compound  space group  case  method  remark  result  experiment
Y3Pt2  R-3  -  r²SCAN  -  ΔE<sub>f</sub> -1.13 eV atom⁻¹  -
InCdMg  Imm2, orthorhombic  -  r²SCAN  -  cell volume per atom 22.7 A^3/atom  -
BiPtBaAs  Cmcm, orthorhombic  -  linear response in PBEsol  -  dimensionless e-ph coupling constant 0.56  -
NiP<sub>8</sub>  C2/m, monoclinic  -  r²SCAN+rVV10  -  crystal density 3.19 g/cm^3  -
Ga<sub>2</sub>MgI<sub>4</sub>  C2/m, monoclinic  start: r²SCAN  GW (G0W0@r²SCAN)  -  computed band gap E<sub>g</sub> 3.28 eV  -
Si2O(PO4)2  R-3  -  r²SCAN  -  crystal density 2.61 g/cm^3; cohesive energy 5.73 eV atom⁻¹  -
Cs3SbBr6  Fm-3m  -  r²SCAN+rVV10, calibrated  -  δ<sub>IS</sub>(¹²¹Sb) -10.03 mm/s  -
TlLiSe  P4/nmm, tetragonal  -  LDA  -  crystal density 7.30 g/cm^3  -
Mo<sub>5</sub>Ge<sub>3</sub>  I4/mcm, tetragonal  -  r²SCAN  -  net spin moment 0.00 μB per atom  -
Nb2CN  P63/mmc  -  r²SCAN  -  ΔE<sub>f</sub> -0.92 eV atom⁻¹  -
BaPtCl5  P-4m2  -  r²SCAN+D3  -  crystal density 3.89 g/cm^3; signed distance to the hull of all other phases (positive above) 80 meV per atom  -
TaCuRb<sub>2</sub>S<sub>4</sub>  Fddd, orthorhombic  -  r²SCAN+rVV10  -  ΔE<sub>f</sub> -1.26 eV atom⁻¹  -
rhombohedral double perovskite lead scandium tantalate  -  -  r²SCAN  -  crystal density 8.98 g/cm^3; cohesive energy 6.06 eV atom⁻¹  -
Mo<sub>2</sub>V<sub>2</sub>O<sub>11</sub>  C2/m, monoclinic  -  r²SCAN+rVV10  -  computed direct band gap 1.30 eV  -
Ra<sub>2</sub>PbB<sub>2</sub>O<sub>6</sub>  C2/m, monoclinic  -  DD-r²SCANH with spin-orbit coupling  -  E<sub>g</sub>^dir − E<sub>g</sub> (DD-r2SCANH) 0.31 eV  -
ScHgKSe<sub>3</sub>  Cmcm, orthorhombic  -  r²SCAN+rVV10  without LO-TO splitting  highest optical phonon frequency at Γ 249 1/cm  -
RbB<sub>2</sub>F<sub>7</sub>  C2, monoclinic  -  r²SCAN  -  cell volume per atom 15.9 A^3/atom  -
MgLaGeH  P-6m2, hexagonal  -  HSE06  -  ΔE<sub>f</sub> -0.74 eV atom⁻¹  -
UCsO<sub>3</sub>I  Cmcm, orthorhombic  temperature: 300  r²SCAN  -  largest principal value of the r2SCAN BTE lattice thermal conductivity tensor at 300 K 2.12 W/m·K; minimum over directions of the lattice thermal conductivity κ<sub>l</sub> at 300 K from r2SCAN Boltzmann transport 0.26 W/m·K; highest-to-lowest directional ratio of lattice thermal conductivity κ<sub>l</sub> at 300 K obtained by solving the BTE with r2SCAN force constants 8.08; isotropic average of the lattice thermal conductivity tensor at 300 K without isotopic disorder (phonon Boltzmann equation, r2SCAN meta-GGA) 0.98 W/m·K; mean relative phonon linewidth at 300 K (r2SCAN) 4.1 %; wave-like tunneling fraction of the lattice thermal conductivity at 300 K calculated with r2SCAN 12 %  -
NaCsAsH  P3m1, trigonal  -  at 0 K, r²SCAN+rVV10  -  maximum r<sub>ij</sub>^S 5.06 pm/V; highest clamped EO figure of merit n³r 48.0 pm/V; maximum clamped electro-optic figure of merit n³r/ε (ε along the field) 6.36 pm/V  -
UZnLi<sub>2</sub>O<sub>4</sub>  Cm, monoclinic  -  r²SCAN+U  -  highest magnetic moment on any atom 1.62 μ_B; μ_0M_s 0.00 T; magnetic energy difference ΔE = E<sub>other</sub> − E<sub>FM</sub> (lowest-energy other order) -0.9 meV per magnetic atom  -
ScInB<sub>2</sub>O<sub>6</sub>  R-3, rhombohedral  -  r²SCAN  -  net spin moment 0.00 μB per atom  -
CaCuGa3  I4mm  -  r²SCAN  -  ΔE<sub>f</sub> -0.43 eV atom⁻¹  -
CuNa<sub>2</sub>As  Cmcm, orthorhombic  -  r²SCAN  -  r2SCAN high-frequency relative permittivity 9.44  -
MgLa<sub>5</sub>  Cmmm, orthorhombic  -  PBEsol  -  net spin moment 0.00 μB per atom  -
ScNaO<sub>2</sub>  I4<sub>1</sub>/amd, tetragonal  -  HSE06  -  computed band gap E<sub>g</sub> 5.32 eV  -
cesium auride  P6<sub>3</sub>/mmc, hexagonal  -  r²SCAN  -  cell volume per atom 40.5 A^3/atom  CsAu (Pm-3m): volume 38.60 Å³/atom (293 K, diffraction)
3R-Nb<sub>2</sub>CS<sub>2</sub>  -  -  r²SCAN  -  computed band gap E<sub>g</sub> 0.00 eV  Nb2CS2 (MXene): band gap 0 eV (a metal, no gap)
silicon tetrachloride  I4<sub>1</sub>/amd, tetragonal  -  r²SCAN+rVV10  -  crystal density 1.94 g/cm^3; signed distance to the hull of all other phases (positive above) 15 meV per atom; cohesive energy 3.50 eV atom⁻¹  SiCl4 (phase not stated): density 1.9 g/cm³ (176 K)
NbTaSe<sub>2</sub>Cl<sub>2</sub>  Pmn2<sub>1</sub>, orthorhombic  -  r²SCAN  -  lightest principal electron mass 0.80 m₀; maximum directional electron effective mass 1.04 m₀; electron density-of-states effective mass 2.34 m₀; CB to CB+1 separation ΔE at the CBM k-point 0.12 eV; closest approach in energy of the next band to the lowest conduction band in the vicinity of the CBM 0.00 eV; minimum eigenvalue of the hole effective-mass tensor 0.57 m₀  -
Ti<sub>2</sub>H<sub>3</sub>  Pn-3m, cubic  ISPIN = 1  r²SCAN  -  ΔE<sub>f</sub> -0.49 eV atom⁻¹  TiH1.5 (alloy, Fm-3m): formation enthalpy -98.39 kJ/mol (reaction calorimetry with H2 gas at 323 K)
bismuth sulfochloride  Pnma, orthorhombic  -  r²SCAN  -  highest hole effective mass in any crystal direction 1.54 m₀; energy separation to the next band at the valence band maximum 0.33 eV; closest approach in energy of the next band to the lowest conduction band in the vicinity of the CBM 0.80 eV; smallest energy separation to the next band among states near the valence band maximum 0.05 eV; r2SCAN limited electron DOS effective mass 0.36 m₀  -